- ordered InP0.6Sb0.4 (space group Imm2): AK13 calculated band gap 0.4 eV
- LiTaIrAl (space group F-43m), (110) surface plane, thickness t = 19.4 Å: PBEsol calculated band gap 0.0 eV
- SrCa2Ga2 (space group P4/mbm): HSE06 calculated band gap 0.0 eV
- Y2Au2Zn2Hg (space group C2/m): r²SCAN calculated band gap 0.0 eV
- AgSn4 (space group P4/nbm), (101) surface plane, thickness t = 4.4 Å: HSE06 calculated band gap 0.0 eV
- Ag2Cu3Al, slab model of the (001) surface, thickness t ≈ 13 Å (ordered-cell indices), Ni substitution at the outermost Ag sites: HSE06 calculated band gap 0.0 eV
- ScInAlN3 (space group C2/c), (010) surface plane, thickness t = 4.7 Å: HSE06 calculated band gap 0.0 eV
- Ag2TeI4 (space group I4/m), (100) surface plane, thickness t = 12.0 Å: N12-SX calculated band gap 1.9 eV
- Au5Ga2Ge2 (space group C2/m): HSE06 calculated band gap 0.0 eV
- WRh3Al2 (space group P4/mmm), (101) surface plane, thickness t = 11.0 Å: vdW-DF-cx calculated band gap 0.0 eV
- ScAg8 (space group I4/mmm), (100) surface plane, thickness t = 8.6 Å: HSE06 calculated band gap 0.0 eV
- NbPt2 (space group I4/mmm), (110) surface plane, thickness t = 11.9 Å: TASK calculated band gap 0.0 eV
- ordered TiMo0.5W0.5Ag3Al3 (space group Fmmm): HSE06 calculated band gap 0.0 eV
- CuIn2AsSe2 (space group I-4m2): r2SCAN+D4 calculated band gap 0.0 eV
- Mg4Hg6Te3S5Se2 (space group C2): HSE06 calculated band gap 1.1 eV
- ThAu2In, (110) film, about 12 Å thick, with Hg for the outermost Au: HSE06 calculated band gap 0.0 eV
- ordered In0.75Ga0.25P0.25Sb0.75 (space group Cm), (010) surface plane, thickness t = 11.1 Å: HSE06 calculated band gap 1.2 eV
- Ca4PdIn (space group C2/c), (001) surface plane, thickness t = 8.4 Å: PBEsol calculated band gap 0.0 eV
- MgWO4 (space group C2/c), 2D sheet, thickness of 2 layers: HSEsol calculated band gap 5.6 eV [lab value: bulk MgWO4 (wolframite, monoclinic, P2/c): band gap = 4.06 eV]
- In2GeSTe2 (space group I4mm), (110) surface plane, thickness t = 8.9 Å: LDA calculated band gap 0.0 eV
- ordered Hf0.4Zr0.6Se1.4Te0.6 (space group Cm): HSE06+D3(BJ) calculated band gap 0.3 eV
- NaAgCdSe2 (space group P3m1), (11-20) surface plane, thickness t = 6.5 Å: rMS-RPBEl calculated band gap 1.5 eV
- HfMn2P2 (space group I4/mmm): HSE06 calculated band gap 0.0 eV
- corundum-type Ti2O3 (space group R-3c): optB88-vdW calculated band gap 0.0 eV [lab value: band gap = 0.2 eV (corundum, 298 K)]